Simulation summary

Ge substituting for Si in FeB-type TiSi [Pnma] (1 in 16) was studied in DFT (PBE), where its lattice constant a equals 6.549 Å, its lattice constant b equals 3.653 Å, its lattice constant c equals 5.016 Å, its mean distance from the doped site to its 9 nearest neighbours equals 2.617 Å and its change in volume per atom equals 0.522 %.
Within DFT (PBEsol), MgZn5O6 [P3m1] is found to have a lattice constant a of 3.247 Å and a lattice constant c of 15.59 Å.
Bi on the Cd site in ordered Cd0.25Zn0.75S0.75Se0.25 [R3m, no. 160] (on 1 of 4 sublattice sites) was studied in DFT (PBEsol), where its lattice constant a equals 7.925 Å, its lattice constant c equals 9.582 Å, its mean distance from the doped site to its 4 nearest neighbours equals 2.771 Å and its change in volume per atom equals 1.903 %.
In experiments on Nb (Im-3m), a = 3.3 Å (body-centred cubic, 300 K, X-ray diffraction) and the density is 8.6 g/cm³ (bcc, 293 K). Within DFT (PBE), niobium [Im-3m, no. 229] is found to have a lattice constant a of 3.308 Å, a density of 8.526 g/cm³, a mean distance to the nearest neighbour of 2.865 Å and a mean distance from Nb to its 8 nearest neighbours of 2.865 Å.
Ba3NP [Pm-3m, no. 221] was studied in r2SCAN meta-GGA, where its lattice constant a equals 5.377 Å, its density equals 4.881 g/cm³, its mean distance to the nearest neighbour equals 2.911 Å and its mean distance from P to its 12 nearest neighbours equals 3.802 Å.
Within DFT (PBEsol), Al on the Zn site (next to 2 S and 2 Se) in Zn3S2Se [Imm2, no. 44] (on 1 of 15 sublattice sites) is found to have a lattice constant a of 3.881 Å, a lattice constant b of 11.63 Å, a lattice constant c of 5.480 Å, a mean distance from the doped site to its 4 nearest neighbours of 2.355 Å and a change in volume per atom of 1.835 %.
Within rev-vdW-DF2, Bi substituting for Se in WMoSeTe3 [P3m1] (1 in 4) is found to have a lattice constant a of 3.505 Å, a lattice constant c of 13.76 Å, a mean distance from the doped site to its 3 nearest neighbours of 2.827 Å and a change in volume per atom of 1.268 %.
As measured, Na2SO4 (Fddd) has a = 5.86 Å (oF56, on the paper's own axes). thenardite (sodium sulfate) was studied in DFT (PBE), where its lattice constant a equals 5.954 Å, its lattice constant b equals 9.991 Å and its lattice constant c equals 12.52 Å.
When unstrained Te (hexagonal, P3121) is measured, a = 4.45, c = 5.9 Å. Within PBE+D3(BJ), trigonal tellurium [P3121, no. 152] (with +1.2% equibiaxial strain applied parallel to (0001)) is found to have a lattice constant a of 4.367 Å and a lattice constant c of 5.945 Å.
Bi3AlO6 [R3] was studied in DFT (PBEsol), where its lattice constant a equals 5.774 Å, its lattice constant c equals 14.53 Å, its density equals 8.904 g/cm³, its mean distance to the nearest neighbour equals 2.061 Å and its mean distance from Bi to its 6 nearest neighbours equals 2.390 Å.
Sc on the Mo site in ordered W0.5Mo0.5SSe [P3m1, no. 156] (on 1 of 4 sublattice sites) was studied in PBE+D3(BJ), where its lattice constant a equals 3.260 Å, its lattice constant c equals 12.34 Å, its mean distance from the doped site to its 6 nearest neighbours equals 2.549 Å and its change in volume per atom equals 2.069 %.
Within PBE+D3(BJ), P on the Se site (site 1 of 2) in ordered MoS0.5SeTe0.5 [P3m1, no. 156] (on 1 of 8 sublattice sites) is found to have a lattice constant a of 3.294 Å, a lattice constant c of 12.67 Å, a mean distance from the doped site to its 3 nearest neighbours of 2.383 Å and a change in volume per atom of -1.267 %.
Within DFT (PBEsol), SrFCl [P63/mmc, no. 194] is found to have a lattice constant a of 4.119 Å, a lattice constant c of 8.237 Å, a density of 3.898 g/cm³, a mean distance to the nearest neighbour of 2.634 Å and a shortest distance between two atoms of 2.378 Å.
ordered Hg0.5Zn0.5Se0.5Te0.25S0.25 [R3m, no. 160] was studied in DFT (PBE), where its lattice constant a equals 4.279 Å, its lattice constant c equals 41.87 Å, its density equals 6.375 g/cm³, its mean distance to the nearest neighbour equals 2.535 Å and its shortest distance between two atoms equals 2.456 Å.
Y3Pd4 [R-3] was studied in r2SCAN meta-GGA, where its lattice constant a equals 13.21 Å and its lattice constant c equals 5.723 Å.
Co on the Pt site in Ir6Pt [Immm, no. 71] (14.3% Co-doped) was studied in DFT (PBEsol), where its lattice constant a equals 2.713 Å, its lattice constant b equals 3.833 Å, its lattice constant c equals 18.99 Å, its mean distance from the doped site to its 12 nearest neighbours equals 2.690 Å and its change in volume per atom equals -0.583 %.
TaVF [Cm, no. 8] was studied in DFT-LDA, where its lattice constant a equals 4.373 Å, its lattice constant b equals 3.058 Å, its lattice constant c equals 5.823 Å, its density equals 10.76 g/cm³, its mean distance to the nearest neighbour equals 2.113 Å and its β of the conventional cell equals 96.17 °.
Experiment gives ZrCuSiAs (P4/nmm) a = 3.674, c = 9.571 Å. Within DFT (PBEsol), ZrCuSiAs [P4/nmm] is found to have a lattice constant a of 3.638 Å, a lattice constant c of 9.513 Å, a density of 6.801 g/cm³, a mean distance to the nearest neighbour of 2.572 Å and a shortest distance between two atoms of 2.492 Å.
GaB2As3 [Imm2, no. 44] was studied in r2SCAN meta-GGA, where its lattice constant a equals 3.563 Å, its lattice constant b equals 10.75 Å and its lattice constant c equals 5.129 Å.
Within DFT (PBE), Bi on the Te site in ordered Hg0.5Zn0.5Te [P-4m2, no. 115] (12.5% Bi-doped) is found to have a lattice constant a of 4.502 Å, a lattice constant c of 6.552 Å, a mean distance from the doped site to its 4 nearest neighbours of 2.786 Å and a change in volume per atom of 0.614 %.
Within r2SCAN meta-GGA, B on the C site (next to 3 Si and 1 Sn) in ordered Ge0.5SiSn0.5C [P3m1, no. 156] (on 1 of 8 sublattice sites) is found to have a lattice constant a of 3.501 Å, a lattice constant c of 8.878 Å, a mean distance from the doped site to its 4 nearest neighbours of 2.140 Å and a change in volume per atom of 0.973 %.
Within r²SCAN+D3(BJ), TaWS2Te2 [Cm, no. 8] is found to have a lattice constant a of 13.05 Å, a lattice constant b of 3.433 Å, a lattice constant c of 5.961 Å, a density of 8.608 g/cm³, a mean distance to the nearest neighbour of 2.530 Å and a β of the conventional cell of 98.72 °.
S on the Te site (site 3 of 5) in Mg2BeCd2Te5 [Cm, no. 8] (on 1 of 15 sublattice sites) was studied in r2SCAN meta-GGA, where its lattice constant a equals 7.680 Å, its lattice constant b equals 4.435 Å, its lattice constant c equals 18.53 Å, its mean distance from the doped site to its 4 nearest neighbours equals 2.505 Å and its change in volume per atom equals -2.600 %.
In experiments on LuFe2 (Fd-3m), a = 7.217 Å (MgCu2 type). cubic Laves phase LuFe2 was studied in DFT (PBE), where its lattice constant a equals 7.140 Å.